We ran r2SCAN meta-GGA on Ge on the Ga site (site 2 of 2) in InGaAs2 in No. 8 (doped with 25% germanium) and found that its calculated energy gap between occupied and unoccupied states is 0.000 eV.
We ran GGA-PBEsol on a neutral vacant Nb site in NbSi2 in No. 153 (27-atom cell, Si-rich growth conditions) (remark: doubtful: it includes the strain energy of another functional's geometry) and found that its defect formation energy is 2.25 eV.
We ran GGA-PBEsol on a neutral vacant O site (next to 1 Hf and 2 Zr) in Hf2ZrTiO8 in No. 6 (24-atom host supercell) and found that its mean outward displacement of first-shell atoms from the defect site is -0.005 Å and its maximum host-atom displacement is 0.114 Å.
We ran GGA-PBEsol on Pt2Si3(0001) surface in No. 194 (thickness t = 6.0 Å) and found that its vacuum work function is 4.27 eV.
When the (11-20) surface of BaPbSSe in R3m (9.0 Å film) is calculated with SevenNet-0 (machine-learned potential), the E_surf is 0.34 J m⁻².
When BaHfZn2(110) surface in No. 123 (thickness t = 7.5 Å) is calculated with GGA-PBE, the vacuum work function is 2.81 eV.
When a neutral vacant Li site (2-fold site) in Li3N in No. 191 (biaxially strained by +1% in the (0001) plane, supercell of 32 atoms, lithium-rich) is calculated with GGA-PBE, the defect formation energy is 2.75 eV.
We ran GGA-PBEsol on Cs2SnGeBr4Cl2 in No. 47 (remark: doubtful: the cell and its end members may not have kept one structure) and found that its alloy formation enthalpy from the P4/mmm parent compounds Cs2SnGeBr6 and Cs2SnGeCl6 is 8.857 meV per atom.
We ran GGA-PBEsol on FeNiSe2 in P-3m1 and found that its heat of formation is -0.19 eV per atom.
When a 2D sheet of MoSeTe in No. 164 (thickness of 3 layers) is calculated with PBE+D3(BJ), the calculated E_g (direct) is 1.307 eV.
When Se on the O site in HfSiO in No. 129 (1 out of 8) is calculated with DFT-LDA, the DOS within ~0.4 eV of E_F is 0.238 states/eV per atom.
When the (010) surface of TiPtSi in Pnma (5.7 Å film) is calculated with GGA-PBEsol, the average nearest-neighbour interatomic distance is 2.445 Å, the vertical distance between the film's topmost and bottommost nuclei is 4.109 Å and the separation of the closest pair of atoms is 2.322 Å.
When N on the O site (next to 1 Mo) in WMoO6 in No. 85 (doped with 4.17% nitrogen) is calculated with GGA-PBE, the total magnetic moment per cell is 1 μ_B and the highest spin moment of any atom is 0.322 μ_B.
We ran PET-OMat-S (machine-learned potential) on CoFe in No. 74 and found that its atomic volume is 11.4 Å3/atom. Measurements on CoFe (Pm-3m) find a volume of 11.66 Å³/atom (diffraction).
When a 2D sheet of Sn2Ge2Se3S5 is calculated with SCAN (remark: doubtful), the electron affinity (EA) is 5.67 eV.
When NaBa3Ru2O9 in No. 194 is calculated with r²SCAN+rVV10 (remark: not the ground state), the highest spin moment of any atom is 1.190 μ_B.